La₃YIn₄S₁₂ (space group Pm) / MACE-MPA-0 (machine-learned potential) / formation enthalpy: -1.3 eV per atom
CsKRb2Li4Te4 (space group I4mm) / DD-PBE0 / calculated minimum direct energy gap: 3.726 eV
MgLaZn2In (space group F222) / DFT-HSE06 / calculated band gap E_g: 0.0 eV
L12 PtCu₃, under uniaxial strain of +1% in the [110] direction / DFT-HSE06 / density of states N(E) averaged over approximately E_F ± 0.2 eV: 0.283 states/eV per atom / mean carrier speed at the Fermi energy: 8.391 10⁵ m/s / elastic strain energy: 0.632 meV per atom / uniaxial stress (tension positive): 1.380 GPa
Ir2Si3 (space group P-3m1) / DFT-r2SCAN / mean atomic volume: 14 Å^3/atom
ZnScInSSe3 (space group P1) / DFT-r2SCAN / CBM effective mass: 0.82 m_e
Ge₅Pb₃C₆ (space group Cm) / DFT-PBEsol (remark: without LO-TO splitting) / highest phonon wavenumber at q = 0 (without LO–TO splitting): 1578 cm^-1
Pt₂Co₄AlGa₅ (space group I4/mmm) / WC / density of states N(E) averaged over approximately E_F ± 0.4 eV: 0.412 states/eV per atom
TeSe2 (space group R-3m) / MS-PBEl (remark: doubtful: it includes the strain energy of another functional's geometry) / ΔE (vs. C2 phase): 0.690 meV per atom
IrPt (space group R3̄m) / DFT-PBEsol (remark: without LO-TO splitting) / highest phonon wavenumber at q = 0 (without LO–TO splitting): 208 cm^-1
LiAgZn2 (space group Fm-3m) / HISS / mean atomic volume: 15 Å^3/atom
HfSiGe₂O₈ (space group Cmm2) / DFT (LDA) / CBM effective mass: 0.36 m_e
SrClBr (space group R3̄m), (112̄0)-plane biaxial strain: -1% / HSE06+BSE / real part of the complex refractive index at 589 nm with excitonic effects: 1.918
In₅P₂As₃ (space group I4̄m2) / N12-SX / calculated minimum direct energy gap: 0.864 eV [measured: In5P2As3 (alloy, F-43m): band gap = 0.79 eV (film, 77 K, photoluminescence)]
MgCd₃SeTe₃ (space group Amm2) / DFT-PBEsol / mean atomic volume: 32 Å^3/atom
HfCu4Au (space group F-43m), on the lattice of HfNi4Au / DFT-PBEsol / electron-phonon coupling constant λ: 0.439 / conduction-electron mean free path at 300 K: 4.689 nm